DFT results

When orthorhombic TiCa4SiO8 in Cmmm, orthorhombic is calculated with DFT (PBEsol), the static εr is 27.4. When hexagonal PbMgSSe in P-6m2, hexagonal (+0.8% biaxial strain in the (0001) plane) is calculated with DFT (PBEsol) (remark: doubtful), the static εr is 36.1. We ran DFT (PBEsol) on Na2MgSnSSe3 in Cm (remark: doubtful) and found that its static εr is 7.1. We ran DFT (PBEsol) on triclinic CaAsP2 in P-1, triclinic (remark: doubtful: it relaxed to a cell whose proportions differ from the given one's by over 8%) and found that its static εr is 19.5. We ran DFT (PBEsol) on orthorhombic ordered Sc0.6In0.4N in Immm, orthorhombic (-1.5% biaxial strain in the (100) plane) (remark: doubtful) and found that its static εr is 42.0. We ran DFT (PBEsol) on half-Heusler PbPdZr (remark: doubtful) and found that its static εr is 26.2. When tetragonal ordered Zr0.5Ti0.5O2 in P-421m, tetragonal (-1% uniaxial strain along [001]) is calculated with DFT (PBEsol), the static εr is 181.0. In experiments on unstrained Zr0.5Ti0.5O2 (disordered (high-temperature form), Pbcn), the static permittivity is 42.4 (ceramic, at 8.3 GHz, 94% dense, quenched, cation-disordered). We ran r²SCAN+D3(BJ)-ATM on monoclinic C7H4F2Se in P21/m, monoclinic and found that its static εr is 4.6. When cubic ZrSi5N8 in F-43m, cubic (on the lattice of GeSi5N8) is calculated with DFT (PBEsol), the static εr is 14.0. When NaRhS2 in R-3m is calculated with DFT (PBEsol) (remark: doubtful), the static εr is 14.9. We ran DFT (PBEsol) on hexagonal CsBrF2 in P63/mmc, hexagonal and found that its static εr is 5.6. We ran DFT (PBEsol) on MgZn3SeTe3 in P3m1 (remark: doubtful) and found that its static εr is 10.6. When GaAl3As4 in R3m is calculated with DFT (PBEsol) (remark: doubtful), the static εr is 12.6. We ran DFT (PBEsol) on RbLiZnTe2 in I-4m2 and found that its static εr is 11.4. We ran r2SCAN meta-GGA on tetragonal ordered Ge0.5Si0.5O2 in I41md, tetragonal (+1.5% biaxial strain in the (001) plane) and found that its static εr is 14.7. When trigonal MgCaSrH6 in P3m1, trigonal is calculated with N12, the static εr is 24.9. We ran DFT (PBEsol) on cubic K4HF3 in Pm-3m, cubic and found that its static εr is 6.5. When cubic PdCs2H6 in Fm-3m, cubic is calculated with SOGGA, the static εr is 6.0. When tetragonal Y2Ge2O7 is calculated with r²SCAN+D3(BJ)-ATM, the static εr is 10.8. We ran DFT (PBEsol) on GaAsO3 in R3m and found that its static εr is 10.0. When monoclinic HfO2 (-0.75% biaxial strain in the (001) plane) is calculated with DFT (PBEsol), the static εr is 17.1. Measurements on unstrained HfO2 (monoclinic, P21/c) find a static permittivity of 17. When monoclinic SnCuCl3 in Pm, monoclinic is calculated with DFT (PBEsol) (remark: doubtful), the static εr is 16.3. When orthorhombic ordered Hf0.75Zr0.25O2 in Amm2, orthorhombic (+1% biaxial strain in the (001) plane) is calculated with DFT (PBEsol), the static εr is 136.4. When matlockite-type BaFCl in P4/nmm, tetragonal is calculated with DFT (PBEsol), the static εr is 8.8. We ran DFT (PBEsol) on tetragonal AgRaSF in P4/nmm, tetragonal (remark: doubtful) and found that its static εr is 15.8. We ran DFT (PBEsol) on Zr3Pt4P4 in I-42m (remark: doubtful) and found that its static εr is 20.6. We ran r2SCAN meta-GGA on H8NC3Cl in P21/c and found that its static εr is 4.1. When rhombohedral ScCdPS in R3m, rhombohedral is calculated with DFT (PBEsol), the static εr is 11.8. When cubic HfOS in P213, cubic (+3% uniaxial strain along [001]) is calculated with DFT (PBEsol), the static εr is 16.3. When rhombohedral CsSbTe2 in R3m, rhombohedral is calculated with DFT (PBEsol) (remark: doubtful), the static εr is 34.0. We ran DFT (PBEsol) on Mg2SnO4 in I-42d and found that its static εr is 11.6. Measurements on Mg2SnO4 (alloy, Fd-3m) find a static permittivity of 7.6 (microwave cavity). We ran DFT (PBEsol) on hexagonal BaHOI in P63mc, hexagonal and found that its static εr is 7.7.